Computed values

1. Al2NP (R3m): DFT-LDA enthalpy of formation -0.83 eV/atom
2. Si4Ge3C (P-43m): vdW-DF-cx (remark: doubtful: it includes the strain energy of another functional's geometry) enthalpy of formation 0.20 eV/atom
3. α-quartz GeO2 (P3221): SevenNet-0 (machine-learned potential) enthalpy of formation -1.67 eV/atom; vs experiment: formation enthalpy = -132.3 kcal/mol (hexagonal, α-quartz type, 298 K)
4. Na4SeSO8 (F222): MACE-MPA-0 (machine-learned potential) enthalpy of formation -1.73 eV/atom
5. MgZn3O4 (P3m1): PBE+D3(BJ) (remark: doubtful: it includes the strain energy of another functional's geometry) enthalpy of formation -1.82 eV/atom
6. WMo (Cmmm): PET-OMAD-S (machine-learned potential) enthalpy of formation 0.00 eV/atom
7. TiWCN (P3m1): SevenNet-l3i5 (machine-learned potential) enthalpy of formation -0.71 eV/atom
8. HfSnS2Se2 (Pm): optB88-vdW enthalpy of formation -0.97 eV/atom
9. La2ScAlO6 (Cm): SevenNet-l3i5 (machine-learned potential) enthalpy of formation -3.31 eV/atom
10. In3AlGa2Se3Te3, two-dimensional (2D) nanosheet: DFT (PBEsol) enthalpy of formation -0.36 eV/atom
11. β-Si3N4: r²SCAN+D4 (remark: doubtful: it includes the strain energy of another functional's geometry) enthalpy of formation -1.39 eV/atom; vs experiment: formation enthalpy = -828 kJ/mol (powder, 298.15 K, fluorine combustion calorimetry)
12. Cd2PCl (P3m1), two-dimensional (2D) nanosheet, 1-layer slab: PBEsol+D3 enthalpy of formation -0.22 eV/atom
13. GeBiSbTe4 (R3m): r²SCAN+rVV10 (remark: doubtful: it includes the strain energy of another functional's geometry) enthalpy of formation -0.12 eV/atom
14. Ta2AsP (Imm2): revTPSS (remark: doubtful: it includes the strain energy of another functional's geometry) enthalpy of formation -0.79 eV/atom
15. Al6In2Te2Se3S3 (P3m1): PBE+D3(BJ) enthalpy of formation -0.54 eV/atom
16. Li2VMoO4 (C2/m): DFT-LDA (remark: doubtful: it includes the strain energy of another functional's geometry) enthalpy of formation -2.47 eV/atom
17. HfZrTa2Se8 (P2/m): r²SCAN+D3(BJ) enthalpy of formation -1.21 eV/atom
18. Cd2Zn2Te3Se (Fmm2): PBE+D3 (remark: doubtful: it includes the strain energy of another functional's geometry) enthalpy of formation -0.45 eV/atom
19. KLiBi2O6 (R32): DFT (PBEsol) enthalpy of formation -1.17 eV/atom
20. Sr2PbAl3Ge3H3 (R3): MS2 (remark: doubtful: it includes the strain energy of another functional's geometry) enthalpy of formation -0.35 eV/atom
21. CdInAlO4 (R3m): SevenNet-l3i5 (machine-learned potential) enthalpy of formation -1.88 eV/atom
22. hexagonal La2O3: DFT (PBEsol) enthalpy of formation -3.47 eV/atom; vs experiment: formation enthalpy = -428.6 kcal/mol (hexagonal, 298 K)
23. KSrCl3 (P4/mbm): DFT (PBE) enthalpy of formation -2.27 eV/atom
24. Ni2In3 (P-3m1): DFT (PBEsol) enthalpy of formation -0.22 eV/atom; vs experiment: formation enthalpy = -103.6 kJ/mol, or -0.2147 eV/atom (298.15 K, experimental value quoted from Schmid)